First-principles data

β-beryllium oxide, germanium on the beryllium site (Ge_Be), site fraction 1/16 | DSH | calculated largest energy gap near the Fermi level 6.116 eV | calculated highest occupied to lowest unoccupied eigenvalue gap 6.116 eV [experimental value: undoped BeO (wurtzite, P63mc): band gap 10.6 eV]
cubic yttrium oxide, palladium on the yttrium site (Pd_Y) (site 1 of 2), site fraction 1/16 | HSE06 (remark: doubtful) | calculated largest energy gap near the Fermi level 2.536 eV [experimental value: undoped Y2O3 (Ia-3): band gap 5.8 eV]
monoclinic I1 K4 Sb2 Se7 Y2 in Cm, monoclinic, closely spaced dopants | PBEsol | calculated largest energy gap near the Fermi level 0.864 eV | calculated highest occupied to lowest unoccupied eigenvalue gap 0.864 eV
orthorhombic La1 O9 Ta3 in Pnma, orthorhombic, neutral tantalum-on-lanthanum antisite defect (Ta_La), calculated in a cell of 52 atoms | r2SCAN (remark: doubtful: the moment doesn't fit the electron count, so bands are partly filled on this k-mesh) | calculated largest energy gap near the Fermi level 2.397 eV | calculated highest occupied to lowest unoccupied eigenvalue gap 0.000 eV [experimental value: undoped La1 O9 Ta3 (perovskite): band gap 3.87 eV]
SrV4O10 in P-1 | B3PW91 (remark: doubtful) | calculated largest energy gap near the Fermi level 2.253 eV
cubic Li1 Rh1 Sn1 Zr1 in F4̄3m, cubic, neutral lithium-on-zirconium antisite defect (Li_Zr), calculated in a cell of 32 atoms | HSE06 | calculated largest energy gap near the Fermi level 1.431 eV | calculated highest occupied to lowest unoccupied eigenvalue gap 0.000 eV
rhombohedral Ga1 In5 N6 in R3, rhombohedral, phosphorus on the nitrogen site (P_N) (site 4 of 4), site fraction 1/12 | HSE06 | calculated largest energy gap near the Fermi level 0.586 eV | calculated highest occupied to lowest unoccupied eigenvalue gap 0.586 eV
monoclinic Cu4 Ga1 In3 O8 in P2/m, monoclinic | r2SCAN+D4 | calculated largest energy gap near the Fermi level 0.755 eV | calculated highest occupied to lowest unoccupied eigenvalue gap 0.755 eV